Simulation summary

At the r²SCAN level, TiNi3Si2 [C2/m] shows a volume of 12.3 Å³/atom.

At the rev-vdW-DF2 level, Pd₅InSe₂ [I4/mmm] shows a formation energy of -0.38 eV/atom.

At the r²SCAN level, the (10-12) surface of Ti2NbO6 [P-31m] shows a surface energy of 0.90 J/m2.

At the r²SCAN level, the Hf₃Zr₂Ge₃ (100) surface [Cmcm] shows a surface energy of 2.10 J/m2.

At the r²SCAN level, red bronze KMo₃O₉ shows a density of 4.38 g/cm³, an energy above competing phases of 19 meV/atom and a cohesive energy of 5.49 eV/atom.

At the r²SCAN level, Ba3MoN4 [Pbca] shows a bulk modulus of 50 GPa.

At the r2SCAN+rVV10 level, Mg₂Ga₂Se₄S [P3̄m1] shows a bulk modulus of 41 GPa.

According to r²SCAN, Fe₇Al [P4/mmm] has a bulk modulus of 166 GPa.

According to r2SCAN+rVV10, As₂Te₃ (arsenic telluride) [P2₁/c] has a bulk modulus of 20 GPa. In experiments on As2Te3 (C2/m), the bulk modulus is 24 GPa (powder, high-pressure X-ray diffraction).

According to r²SCAN, Heusler LiNi₂Ge has a spin polarisation of the current, negative for the minority spin of 0.00 %, a lowest plasma frequency of any direction of 6.52 eV, a highest plasma frequency of any direction of 6.52 eV, a resistivity times mean free path of 6.7 10⁻¹⁶ Ω m², a resistivity times mean free path, along the best axis of 6.7 10⁻¹⁶ Ω m² and a resistivity times mean free path, along the worst axis of 6.7 10⁻¹⁶ Ω m².

According to HSE06, Ba₂₄TaW₆ReO₄₈ [Fm3̄m] (no spin) has a formation energy of -2.62 eV/atom.

At the r2SCAN+rVV10 level, ordered Cd₀.₂₅Zn₀.₇₅Te [R3m] shows a formation energy of -0.52 eV/atom.

At the r2SCAN+rVV10 level, the (10-11) surface of GaAlSbAs [R3m] shows a surface energy of 0.87 J/m2.

At the the study of a defect (r2SCAN+rVV10, against HSE06's band edges) level, an aluminum-for-zinc substitution (Al(Zn)) in CdZn₄Te₄Se [Imm2] shows a defect's formation energy in mid-gap, under the growth that favours it of 0.25 eV.

According to r²SCAN, Lu₄InN₃ [P6₃/mmc] has a net magnetic moment of 0.00 μB/atom.

According to the study of adsorption in HSE06 (starting from r2SCAN's structures), the Zr₃N (112̄3) surface [R3̄c] has an adsorption energy of H by HSE06 of -1.60 eV, an adsorption energy of Cl by HSE06 of -3.40 eV and an adsorption energy of H less that of Cl by HSE06 of 1.80 eV.